Computed values

ZnCuRh4O8 (F-43m) by MACE-MPA-0 (machine-learned potential) → formation energy -0.94 eV per atom
CuSe2 (Pnnm) by PBE+D3(BJ) (remark: doubtful: it includes the strain energy of another functional's geometry) → formation energy -0.09 eV per atom [experiment: formation enthalpy -43.1 kJ/mol (at 298 K, by calorimetry)]
trigonal PdNiBi2 (P-3m1, no. 164) by DFT-PBEsol → formation energy -0.18 eV per atom
tetragonal CoRhAg2Cu4 (P4/nmm, no. 129) by DFT (LDA) (remark: doubtful: it includes the strain energy of another functional's geometry) → formation energy 0.23 eV per atom
monoclinic HgZn3S2Se2 (Cm, no. 8) by WC (remark: doubtful: it includes the strain energy of another functional's geometry) → formation energy -0.58 eV per atom
hexagonal Zr6FeS2 (P-62m, no. 189) by LAK → formation energy -0.60 eV per atom
orthorhombic SnGeSi4 (C2221, no. 20) by DFT (LDA) → formation energy 0.08 eV per atom
orthorhombic GeS (Pnma), sheet, 1 layer by MACE-MPA-0 (machine-learned potential) (remark: doubtful: it includes the strain energy of another functional's geometry) → formation energy -0.24 eV per atom
rhombohedral ordered PbS0.5Se0.5 (R-3m, no. 166) by DFT-PBEsol (remark: doubtful: it includes the strain energy of another functional's geometry) → formation energy -0.54 eV per atom
hexagonal TiS (P-6m2, no. 187) by SevenNet-l3i5 (machine-learned potential) → formation energy -1.50 eV per atom [experiment: TiS (P63/mmc): formation enthalpy -65 kcal/mol (298 K)]
rhombohedral BiSbSeTe2 (R3m, no. 160), 2D sheet, 1L by PBE+D3(BJ) → formation energy -0.12 eV per atom
orthorhombic InBr (Cmcm, no. 63) by DFT-PBEsol → formation energy -0.74 eV per atom [experiment: formation enthalpy -41.9 kcal/mol (298 K)]
trigonal CaAs2O6 (P-31m, no. 162) by MACE-MPA-0+D3(BJ) (machine-learned potential) → formation energy -2.03 eV per atom
tetragonal Fe5Co4Pt (P4/mmm, no. 123) by DFT-PBEsol → formation energy -0.04 eV per atom
ilmenite-type MgSnO3 (R-3, no. 148) by DFT-PBEsol → formation energy -2.17 eV per atom
trigonal Mg5CdTe5Se (P31m, no. 157) by DFT-PBE → formation energy -0.85 eV per atom
orthorhombic PtAgCuZn (Pmm2, no. 25) by DFT-PBEsol → formation energy -0.12 eV per atom
rhombohedral CoNiSi4 (R-3m, no. 166) by DFT (LDA) (remark: doubtful: it includes the strain energy of another functional's geometry) → formation energy -0.58 eV per atom
AuIn4 (C2/m) by DFT-PBEsol → formation energy -0.06 eV per atom
chalcopyrite-type ZnGeP2 by DFT (LDA) → formation energy -0.23 eV per atom [experiment: formation enthalpy -96.7 kJ/mol]
hexagonal ThCd3 (P63/mmc, no. 194) by PET-MAD-S 1.6 (machine-learned potential) → formation energy -0.19 eV per atom
Ti3Mo3Al2C4 (P3m1) by DFT-PBE → formation energy -0.47 eV per atom
monoclinic GeSi2N4 (P21/m, no. 11) by DFT-PBE → formation energy -0.73 eV per atom
tetragonal NiO (P42/mmc, no. 131) by RPBE → formation energy -0.70 eV per atom [experiment: NiO (NaCl type, Fm-3m): formation enthalpy -58.4 kcal/mol (298 K)]
tetragonal ordered CrSe0.5Te0.5 (P4mm, no. 99), 2D sheet, 1L by rev-vdW-DF2 → formation energy -0.04 eV per atom
hexagonal BN (P-6m2, no. 187), 2D sheet, 1L by DFT-PBEsol (remark: doubtful: it includes the strain energy of another functional's geometry) → formation energy -1.32 eV per atom
monoclinic Sc2AlIn3N6 (C2/m, no. 12) by SevenNet-l3i5 (machine-learned potential) → formation energy -0.65 eV per atom
rhombohedral Mo3WS4Se4 (R3m, no. 160) by rVV10 (remark: doubtful: it includes the strain energy of another functional's geometry) → formation energy -0.73 eV per atom
trigonal PtTe2 (P-3m1, no. 164) by DFT-PBEsol (remark: doubtful: it includes the strain energy of another functional's geometry) → formation energy -0.41 eV per atom [experiment: formation enthalpy -81 kJ/mol (powder, 298.15 K, calorimetry)]
orthorhombic Fe3Ni2 (Fmmm, no. 69) by DFT-PBEsol → formation energy 0.02 eV per atom
trigonal GeSi3C3Sn (P3m1, no. 156) by DFT-r2SCAN (remark: doubtful: it includes the strain energy of another functional's geometry) → formation energy 0.36 eV per atom
Al2InGaO6 (R3) by DFT (LDA) → formation energy -2.70 eV per atom